We ran PET-OMat-S (machine-learned potential) on RbCs$_{3}$I$_{4}$ in Cmmm and found that its volume is 59 A^3/atom. We ran r²SCAN+rVV10 on SnHgK$_{2}$Se$_{4}$ in I-42m (+3% biaxial strain in (001), no Poisson relaxation) and found that its total energy per atom referenced to zero strain is 8.135 meV/atom and its mean in-plane stress σ$_{∥}$ (positive = tensile) is 1.475 GPa. We ran WC on Ga2NP in R3m (+1% uniaxial strain along [1-100]) and found that its DOS within ~0.2 eV of E$_{F}$ is 0.077 states/eV per atom. We ran HSE06 on GePtO$_{4}$ in I4$_{1}$md and found that its a-axis length is 6.321 Å, its c lattice constant is 6.010 Å, its crystal density is 9.175 g cm⁻³ and its average nearest-neighbor distance is 1.890 Å. When hexagonal Ga$_{2}$S$_{3}$ (-2% (0001) biaxial strain) is calculated with GW (G0W0 from PBEsol), the computed VBM–CBM gap is 3.1 eV. When unstrained Ga2S3 (α) is measured, the optical gap is 3.42 eV (77 K). We ran mBJ on ZnMgLi$_{2}$Sb$_{2}$ in P-4m2 and found that its hole conductivity effective mass (directional harmonic mean) is 0.248 m_0. We ran PBEsol on K2NiF4-type Ca$_{2}$SiO$_{4}$ in I4/mmm (under uniaxial strain of +1.6% in the [110] direction) and found that its total energy per atom referenced to zero strain is 2.336 meV/atom and its σ (uniaxial, tension positive) is 4.380 GPa. We ran PET-OMat-S (machine-learned potential) on Al$_{3}$NiLa$_{4}$ in Pmm2 (in the unit cell of La$_{4}$NiGa$_{3}$) (remark: without LO-TO splitting) and found that its top zone-centre optical mode is 337 cm^-1. We ran r²SCAN+D3(BJ)-ATM on SiSe$_{2}$ in P6$_{3}$22 (remark: without LO-TO splitting) and found that its top zone-centre optical mode is 448 cm^-1. In experiments on SiSe2 (bulk chain structure of edge-sharing tetrahedra, Ibam), the highest zone-centre phonon is 515 cm⁻¹ (Raman). When Ir2CuNi in I-4m2 is calculated with HSE06, the lowest zone-center optical phonon frequency (negative if imaginary) is 136.9 cm^-1. We ran r²SCAN+SOC on GaNbTiHf in P4mm and found that its enthalpy of formation is -0.3 eV per atom. When LaLiNBr in R3m is calculated with r²SCAN, the volume is 22 A^3/atom. When MgTeO$_{4}$ in I-4 is calculated with HSE06 (remark: doubtful: two programs disagree under PBEsol), the enthalpy of formation is -1.5 eV per atom. We ran r²SCAN+D3(BJ) on MoTiNbS$_{6}$ in P3m1 and found that its computed VBM–CBM gap is 0.0 eV. When KNbO3 in P4mm (-4.5% uniaxial strain along [001]) is calculated with optB88-vdW, the volume is 13 A^3/atom. In experiments on unstrained KNbO3 (P4mm), the volume is 12.98 Å³/atom (diffraction). We ran HSE06 on Ga4AlSb2As3 in R3m (remark: doubtful: it includes the strain energy of another functional's geometry) and found that its enthalpy of formation is -0.4 eV per atom. When SnAgCuY$_{2}$ in Amm2 (P = 6 GPa) is calculated with HSE06, the computed VBM–CBM gap is 0.0 eV. We ran MEAM (force field) on dhcp Pd (under uniaxial strain of -1.6% in the [11-20] direction) and found that its lowest zone-center optical phonon frequency (negative if imaginary) is 60.17 cm^-1. When fluorite-type NiSi$_{2}$ (+2.25% (110) biaxial strain) is calculated with GFN1-xTB (tight binding), the lowest zone-center optical phonon frequency (negative if imaginary) is 147.3 cm^-1. When RhMgKCl$_{6}$ in P312 is calculated with PET-OMAD-S (machine-learned potential), the elastic stiffness coefficient c$_{44}$ is 7.47 GPa, the isotropic Poisson ratio (VRH) is 0.312, the polycrystalline longitudinal elastic wave velocity v$_{l}$ is 3.561 km s⁻¹, the aggregate shear-wave velocity V$_{S}$ is 1.862 km s⁻¹ and the θ$_{D}$^el is 209.0 K. When Al$_{3}$Rh$_{2}$ in P-3m1 is calculated with HSE06, the volume is 15 A^3/atom. When PtPdBr$_{6}$ in R-3 is calculated with rev-vdW-DF2, the DOS within ~0.2 eV of E$_{F}$ is 0.766 states/eV per atom. We ran RPA@r²SCAN on Na$_{2}$SiN$_{2}$ in C2/m and found that its enthalpy of formation is -0.2 eV per atom. We ran PBEsol+SOC on Y4Au3Li in P4/mmm and found that its DOS within ~0.2 eV of E$_{F}$ is 0.673 states/eV per atom. When Rh2PdSi2 in P4/mbm is calculated with r²SCAN+rVV10, the enthalpy of formation is -0.8 eV per atom. We ran PBEsol on Mg2CdZnO4 in P-4m2 and found that its elastic stiffness coefficient c$_{33}$ is 138.4 GPa, its elastic stiffness coefficient c$_{44}$ is 52.51 GPa, its isotropic Poisson ratio (VRH) is 0.371, its polycrystalline longitudinal elastic wave velocity v$_{l}$ is 5.951 km s⁻¹, its aggregate shear-wave velocity V$_{S}$ is 2.694 km s⁻¹ and its θ$_{D}$^el is 386.6 K. We ran r²SCAN on TiAgKF$_{6}$ in P312 and found that its volume is 17 A^3/atom. When Na$_{4}$H$_{2}$O$_{2}$BrCl in Pm is calculated with SevenNet-l3i5 (machine-learned potential), the K$_{0}$ is 24 GPa. When Ta$_{2}$O$_{5}$ in Cmmm (+0.8% (010) biaxial strain) is calculated with LDA, the computed minimum vertical band gap is 2.611 eV. When unstrained Ta2O5 (Amm2) is measured, the band gap is 4.0 eV (powder, diffuse reflectance). We ran PBEsol on NiAs-type NbS in P63/mmc (+3% biaxial strain in the (10-10) plane, other dimensions held) (remark: without LO-TO splitting) and found that its top zone-centre optical mode is 350 cm^-1. We ran r²SCAN+rVV10 on SnPb$_{3}$STe$_{3}$ in R3m (under uniaxial strain of +1% in the [0001] direction) and found that its total energy per atom referenced to zero strain is 0.426 meV/atom and its σ (uniaxial, tension positive) is 0.387 GPa. We ran vdW-DF-C09 on CdAuCuGeS$_{3}$Te in P1 (remark: doubtful: it includes the strain energy of another functional's geometry) and found that its mixing enthalpy with respect to Cm Cu$_{2}$CdGeS$_{3}$Te and Cm Au$_{2}$CdGeS$_{3}$Te is -0.917 meV/atom.